Simulation summary

## K<sub>3</sub>TaO<sub>8</sub> (potassium tantalum oxide) in No. 121, (001) plane strained biaxially by +1.6%
r²SCAN results
computed E<sub>g</sub> (direct): 3.973 eV

## BaPbSn<sub>2</sub>O<sub>6</sub> (barium lead tin oxide) in No. 123, -0.5% uniaxial strain parallel to [001]
GGA-PBE results
computed E<sub>g</sub> (direct): 1.620 eV

## WSe<sub>2</sub> (tungsten selenide), ultrathin sheet
GGA-PBEsol results
lattice parameter a: 3.270 Å
mean NN distance: 2.524 Å
thickness d from the bottommost to the topmost atom: 3.349 Å

## ordered In<sub>0.25</sub>Ga<sub>0.75</sub>Sb in No. 25, +5.4% [001]/[100] shear strain
GGA-PBE results
mean NN distance: 2.695 Å
minimum distance from Ga to its nearest neighbors: 2.675 Å
longest Ga–neighbour distance in the first coordination sphere: 2.745 Å

## Y<sub>2</sub>Pd<sub>2</sub>Pb intermetallic in No. 127, +1% uniaxial strain parallel to [001]
r²SCAN results
lattice parameter a: 7.761 Å
lattice parameter c: 3.751 Å
theoretical density: 8.787 g cm⁻³
mean NN distance: 2.871 Å
minimum distance from Pd to its nearest neighbors: 2.744 Å
longest Pd–neighbour distance in the first coordination sphere: 3.068 Å
lab value: unstrained Y2Pd2Pb (P4/mbm): a = 7.726, c = 3.678 Å (diffraction)

## ZrS<sub>2</sub> (zirconium sulfide) in No. 141
GFN1-xTB (tight binding) results
remark: doubtful: it relaxed to a cell whose proportions differ from the given one's by over 8%
energy per atom referenced to the P42/nmc structure: -15.98 meV/atom

## La4AgHgCu2Sb8 in I-42m, -3% uniaxial strain along [001], other dimensions held
GGA-PBE results
computed band gap: 0.00 eV

## In<sub>2</sub>AlAs<sub>3</sub> (indium aluminum arsenide) in No. 119, uniaxially strained by -3% along [110], zero transverse strain
MACE-MPA-0 (machine-learned potential) results
strain energy: 6.017 meV/atom
longitudinal stress in uniaxial tension (+) or compression (−): -2.346 GPa

## Ba<sub>2</sub>SrHf<sub>3</sub>O<sub>9</sub> (barium strontium hafnium oxide) in No. 65, at a pressure of 5 GPa
PET-OMat-S (machine-learned potential) results
V/N: 14.2 Å^3/atom

## TiTaCSi in No. 160
GGA-PBE results
V/N: 13.6 Å^3/atom

## SrFe<sub>2</sub>P<sub>4</sub>O<sub>14</sub> in No. 2
GGA-PBEsol results
remark: not the ground state; doubtful
electron band mass: 6.64 m_0

## GaB3SbAs3 in Ima2
GGA-PBEsol results
ΔH<sub>f</sub>: 0.21 eV atom⁻¹